Simulation summary

[r2SCAN] TiZrPbSnO6 in Imm2, (001) plane strained biaxially by +2.4%, remaining dimensions unchanged: mean distance to the nearest neighbour = 2.042 Å, shortest distance from O to its first shell of neighbours = 1.772 Å, longest distance from O to its first shell of neighbours = 2.136 Å
[PBE] TiNiF6 in Fm-3m (remark: without LO-TO splitting): highest zone-center phonon = 641 cm⁻¹
[PBEsol] MoTa3O8 in Immm, pressurized to 20 GPa: lattice constant a = 5.557 Å, lattice constant b = 6.820 Å, lattice constant c = 6.837 Å, density = 9.828 g/cm³, mean distance to the nearest neighbour = 1.954 Å
[r2SCAN+D3(BJ)] ordered GeS1.4Se0.6 in P3m1: density of states within about 0.4 eV of the Fermi level = 0.121 states/eV per atom
[PBEsol] TiSiC2 in P3m1, under biaxial strain of +0.75% in the (0001) plane: strain normal to the (0001) plane = -1.089 %
[SevenNet-0 (machine-learned potential)] PbNb2S in Imm2: shear modulus (Hill average) = 25.60 GPa, Young's modulus (Hill average) = 72.33 GPa, Poisson's ratio (Hill average) = 0.413, longitudinal speed of sound in a polycrystal = 4.349 km/s, transverse speed of sound in a polycrystal = 1.676 km/s, elastic Debye temperature = 210.7 K
[PBEsol] LiFe6Ge4 in R-3m, +1.5% biaxial strain in the (0001) plane: volume = 13 Å³ per atom; vs expt.: unstrained LiFe6Ge4 (R-3m): volume 13.13 Å³/atom (diffraction)
[HSE06@PBE] BiCsF6 in R-3: calculated smallest direct gap = 5.067 eV
[r2SCAN] Al3B5N8 in Cm, +2% strain along [100], no Poisson relaxation: energy relative to the unstrained cell = 4.950 meV/atom, uniaxial stress, positive in tension = 10.85 GPa
[PBEsol] GaAlAs2 in Cm, +2% biaxial strain in the (001) plane, other dimensions held: hole mass (harmonic mean over directions) = 0.145 m_e, energy relative to the unstrained cell = 9.117 meV/atom, mean in-plane stress, positive in tension = 3.067 GPa
[PBE] Mn6W6C in Fd-3m: largest spin moment on one atom = 0.000 μB
[PBEsol] ordered In0.5Ga0.5N in P-4m2, under biaxial strain of -3% in the (001) plane: energy relative to the unstrained cell = 15.96 meV/atom, mean in-plane stress, positive in tension = -6.433 GPa